AuCs (Pm-3m), at 4.5 gigapascals by GGA-PBEsol → bulk modulus K 37 GPa
rock salt BaS, at 6 gigapascals by GGA-PBEsol → average lattice thermal conductivity at room temperature 13.59 W/m-K, isotropic average of the lattice thermal conductivity tensor at room temperature in the absence of isotopic disorder 13.75 W/m-K
Al$_{2}$Li$_{3}$ (R-3m) by GGA-PBEsol → ρ$_{calc}$ 1.565 g/cm3, mean distance to the closest neighbouring atom 2.714 Å, cell parameter a 4.429 Å, lattice constant c 14.02 Å, average nearest-neighbor distance at the 14-coordinate Al site 2.917 Å [experiment: a = 4.508, c = 14.259 Å]
RhCuO$_{2}$ (R-3m) by GGA-PBEsol → mean atomic volume 10.0 Å³ per atom [experiment: volume = 11.71 Å³/atom (diffraction)]